Simulation summary

Q: What does DFT-r2SCAN give for Nb4 Ta4 W1 (space group I4/mmm, no. 139)?
A: The E_form is -0.03 eV per atom.

Q: What does DFT-r2SCAN give for Ag2 F6 Ni1 (space group P21/c, no. 14) (temperature: 300)?
A: The fractional four-phonon contribution to the inverse lifetime of heat-carrying phonons at room temperature from Boltzmann transport theory at the r2SCAN level is 14.1 % and the phonon mean free path at which the normalized cumulative κL reaches 0.5 (BTE with r2SCAN, T = 300 K) is 6.4 nm.

Task: estimate the DFT-r2SCAN result for Au1 Pt2 (space group P-3m1, no. 164).
Answer: bulk modulus B0 229 GPa

Q: What does Boltzmann equation in the hybrid HSE06 give for V2P3O10 (space group P21/m) (remark: without scattering by spins)?
A: The average lattice thermal conductivity at room temperature from the Boltzmann transport equation (HSE06) is 8.06 W/(m K).

Q: What does rev-vdW-DF2 give for rubidium carbodiimide (space group C2/m, no. 12)?
A: The volumetric mass density is 3.44 g cm⁻³ and the energy relative to the most stable decomposition products is -266 meV/atom.

Q: What does DFT-r2SCAN give for chalcopyrite silver gallium selenide (space group I-42d, no. 122)?
A: The mean atomic volume is 24.9 Å³ per atom.
In experiments on it, the volume is 24.42 Å³/atom (diffraction).

Task: estimate the isotropic Eliashberg theory in r2SCAN result for Nb1 Pt5 (space group Cmmm, no. 65).
Answer: Tc (iso. Eliashberg, r2SCAN) 0.0 K

Q: What does DFT-r2SCAN give for ceria (CeO2) (space group Fm-3m, no. 225)?
A: The mean atomic volume is 13.4 Å³ per atom.
When CeO2 (Fm-3m) is measured, the volume is 13.19 Å³/atom (295 K, diffraction).

Q: What does DFT-r2SCAN give for a (001) slab of Al1 Ge3 La3 (space group Imm2, no. 44)?
A: The specific surface energy is 0.67 J/m².

Q: What does HSE06 with spin-orbit coupling give for S3 Sb1 Sc1 (space group P21/m, no. 11)?
A: The HSE06 direct–fundamental gap difference including SOC is 0.38 eV and the SOC-induced band gap narrowing (HSE06) is 0.02 eV.

Task: estimate the r2SCAN+rVV10 with independent particles and HSE06's gap result for chalcopyrite magnesium germanium arsenide.
Answer: polarization-dependent absorption edge shift 0.22 eV, independent-particle electronic dielectric constant 9.78, maximum theoretical power conversion efficiency (PCE) of a solar absorber layer 500 nm thick 25.5 % and abs. coeff. (589 nm) 3.85 per μm

Q: What does DFT-r2SCAN give for Ir5 V1 (space group Cmmm, no. 65)?
A: The intermediate-to-maximum principal plasma frequency ratio is 0.91, the planar-surface αs is 26 %, the visible light transmittance of a film 200 nm thick is 0.00 %, the −Re(ε)/Im(ε) at a wavelength of 555 nm is 0.33, the reflectivity R(λ = 555 nm) is 70 % and the reflectance difference between polarizations at 555 nm is 2 points.